Simulation summary

(110)-oriented tetragonal MoPt5Cu4 surface [P4/mmm], 3.9 Å thick film by r2SCAN => work function φ 5.24 eV
TaSe2 [Cmce], sheet, 2 layers by TM => work function φ 5.47 eV; vs measured: TaSe2 (P63/mmc): work function = 5.5 eV (film, 4 layers, in-situ ultraviolet photoemission)
MgRuAs [P-62m], (10-10) surface, 5.8 Å film by PBEsol => work function φ 4.24 eV
(001)-oriented tetragonal MgIr2O6 surface [P4_2/mnm], 18.5 Å thick film by PBEsol => work function φ 5.79 eV
(100)-oriented tetragonal ScHfIr2 surface [I4/mmm], 4.4 Å thick film by optB88-vdW => work function φ 4.27 eV
(001)-oriented orthorhombic Ba2Pb surface [Pnma], 10.6 Å thick film by PBEsol => work function φ 2.25 eV
(101)-oriented tetragonal TiTa4Mo5 surface [P4/mmm], 9.4 Å thick film by HSE06 => work function φ 3.78 eV
(101)-oriented tetragonal Rh4Pt surface [I4/m], 9.7 Å thick film by vdW-DF3-opt1 => work function φ 5.00 eV
La2PdAgGe2 [P-6m2], (11-20) surface, 8.8 Å film by r2SCAN => work function φ 3.86 eV
(001)-oriented orthorhombic Ca2ScO3 surface [Immm], 19.7 Å thick film by r2SCAN => work function φ 3.42 eV
(100)-oriented tetragonal Zr2TiSi2 surface [P4/mbm], 10.2 Å thick film by HSE06 => work function φ 3.38 eV
rhombohedral GST-124 (GeSb2Te4) [R-3m], (10-11) surface, 7.3 Å thick film by r2SCAN => work function φ 4.62 eV
(110)-oriented tetragonal Fe2PtPd surface [P4/mmm], 9.5 Å thick film by r2SCAN => work function φ 4.71 eV
(10-10)-oriented hexagonal CrRh2 surface [P-62m], 12.2 Å thick film by r2SCAN (remark: doubtful) => work function φ 4.77 eV
(10-11)-oriented trigonal Pd7Ag2 surface [P-31m], 10.6 Å thick film by r2SCAN => work function φ 4.77 eV
TiPt2Al [P4/mmm], (110) surface, 8.0 Å film by HISS+SOC => work function φ 4.69 eV
BaZn2Sb2, (100) film, about 13 Å thick (on the ordered crystal's own axes), with Cd for the outermost Zn by r2SCAN => work function φ 3.82 eV
(101)-oriented tetragonal Cr8Rh surface [I4/mmm], 10.8 Å thick film by r²SCAN+rVV10 => work function φ 4.12 eV
(110)-oriented cubic ZrAgZn2 surface [Fm-3m], 9.0 Å thick film by r²SCAN+SOC => work function φ 4.31 eV
(110)-oriented tetragonal Ag5Al2 surface [I4/mmm], 10.8 Å thick film by r2SCAN => work function φ 4.44 eV
(110)-oriented cubic TaW2Mo surface [Fm-3m], 6.7 Å thick film by r2SCAN => work function φ 4.77 eV
(110)-oriented tetragonal Ta5W4Pt surface [P4/mmm], 4.6 Å thick film by PBEsol => work function φ 4.68 eV
ScPtAgZn, (110) film, about 9 Å thick, with Cd for the outermost Ag by LDA => work function φ 3.88 eV
(001)-oriented orthorhombic Nb3WMo2 surface [Imma], 20.3 Å thick film by r²SCAN+SOC => work function φ 4.59 eV